DFT-r2SCAN run on CsPbI2Br (Pmmm), started as P21/m (remark: doubtful: it includes the strain energy of another functional's geometry) finished: formation enthalpy = -1.38 eV/atom
PW91 run on MoSeTe (P63mc) (remark: doubtful: it includes the strain energy of another functional's geometry) finished: formation enthalpy = -0.45 eV/atom
DFT-PBE run on Ga6AlSb7 (Cm) finished: cell length a = 19.13 Å, cell parameter along the b axis = 4.407 Å, unit-cell parameter c = 10.77 Å, mass per unit volume = 5.115 g cm⁻³, mean nearest-neighbor separation = 2.692 Å, angle between the a and c axes of the conventional cell = 111.9 degrees
DFT-PBEsol run on LiNbSO (P2221) finished: mean density of states in a window of roughly ±0.4 eV centred on EF = 0.448 states/eV per atom
DFT-PBE run on In2Ga5AlN8 (P3m1), +0.8% biaxial strain in the (0001) plane finished: atomic volume = 12.8 Å^3/atom
DFT-PBE run on CdZn3Se4 (P3m1) finished: theoretical energy gap = 0.76 eV [observed: CdZn3Se4 (alloy, F-43m): band gap = 2.46 eV (film, 15 K, photoluminescence)]
PBE+D3(BJ) run on Sn2S3Se (P3m1), -0.75% biaxial strain in the (0001) plane finished: strain-induced change in total energy = 1.170 meV per atom, mean in-plane stress (negative in compression) = -1.081 GPa
DFT (LDA) run on CsCl-type MnHg (Pm-3m), +1.5% biaxial strain in the (111) plane finished: net magnetization = 0.00 μ_B/atom
MACE-MPA-0 (machine-learned potential) run on Li2Zn2InSb (R3m) finished: atomic volume = 21.0 Å^3/atom
DFT-PBE run on In4O4SeTe (C2/m) finished: formation enthalpy = -1.05 eV/atom
vdW-DF2 run on HfTi2SiO8 (Pm) finished: conduction-band effective mass = 1.28 m_e
DFT-r2SCAN run on LaTaP2Cl2 (R-3m) (remark: doubtful: it includes the strain energy of another functional's geometry) finished: formation enthalpy = -0.87 eV/atom
DFT (LDA) run on γ-tin nitride finished: theoretical energy gap = 0.30 eV [observed: band gap = 1.6 eV (powder, soft X-ray absorption and emission spectroscopy)]
MACE-MPA-0 (machine-learned potential) run on InAl3NAs3 (Cm) finished: formation enthalpy = -0.31 eV/atom
PBE+U run on Cu2InAlO4 (P2/m) finished: atomic volume = 12.3 Å^3/atom
DFT-PBEsol run on TaVC2 (P3m1), on the lattice of TaSiC2 finished: basal-plane ρλ = 13.18 10⁻¹⁶ Ω m², ρ0λ along c = 5.011 10⁻¹⁶ Ω m²
DFT-PBE run on bcc molybdenum finished: mean density of states in a window of roughly ±0.2 eV centred on EF = 0.622 states/eV per atom, mean Fermi velocity ⟨vF⟩ = 7.977 10⁵ m/s
DFT (LDA) run on In2GaAlO6 (Cm), +2.4% uniaxial strain along [100] finished: theoretical energy gap = 1.14 eV
PET-OMat-S+D3(BJ) (machine-learned potential) run on MgCd3Zn2S6 (P3m1) finished: lowest ω_opt(Γ) (< 0 if imaginary) = 27.49 cm⁻¹
DFT-PBE run on bismuth oxytelluride (Bi2O2Te) (I4/mmm) finished: atomic volume = 20.8 Å^3/atom
DFT-PBEsol run on Bi2As2SeS3Te2, sheet, on the lattice of Bi2Sb2SeS3Te2 (remark: doubtful) finished: electron affinity χ = 5.02 eV
DFT-HSE06 run on MgNiTi2O6 (R3) finished: theoretical energy gap = 4.39 eV
HSE06@PBE run on GeSi3O8 (Cmmm), +1% biaxial strain in the (001) plane, other dimensions held finished: theoretical min. direct gap = 5.684 eV
PW91 run on TiTaAl4 (Amm2), -3% uniaxial strain along [010] finished: mean density of states in a window of roughly ±0.2 eV centred on EF = 0.429 states/eV per atom